formula; space group; system; method; remark; result; observed
SnZrBa₂O₆; I4/mmm; S incorporated on the O sublattice (SO), on 1 of 18 sublattice sites; HSE06; -; "calculated largest Eg near the Fermi energy 4.673 eV; calculated HOMO-LUMO gap 4.673 eV"; undoped BaZr0.5Sn0.5O3 (alloy, Pm-3m): band gap 4.2 eV (UV-vis diffuse reflectance at room temperature)
In₂HgS₄; I4₁/amd; neutral S interstitial (Sᵢ), 28-atom host supercell, chemical potentials taken from the elemental phases; r2SCAN; -; energy of formation 1.6 eV; -
Co3Si; Cmcm; (010) surface, 11.0 Å film; PBEsol; -; "average nearest-neighbor distance 2.318 angstrom; z_max − z_min of the slab's atomic positions 9.421 angstrom; shortest interatomic distance d_min 2.292 angstrom"; -
Mg2V2O7; C2/m; F substituting for O (4-fold site), 1 in 21; LDA; -; "net spin magnetization integrated over the cell 1 μB; largest atomic spin magnetic moment 0.874 μB"; -
SbVO₄; P2₁/c; -; SevenNet-0 (machine-learned potential); "not the ground state; without LO-TO splitting"; maximum zone-center phonon frequency (no LO-TO splitting) 722 cm-1; -
Fe₂LaBa₃O₉; P-3m1; neutral Ba vacancy (VBa) (9-fold site), 30-atom host supercell, chemical potentials taken from the elemental phases; r²SCAN+rVV10; -; energy of formation 8.3 eV; -
InTl₄Br₅ (1 0 0); I4/m; slab thickness = 15.5 Å; PBEsol; -; electron affinity 3.3 eV; -
YLa₃Sb₄; Cmmm; Zr incorporated on the Y sublattice (ZrY), on 1 of 4 sublattice sites; HSE06; -; N(E) within ~0.4 eV of EF 0.143 states/eV per atom; -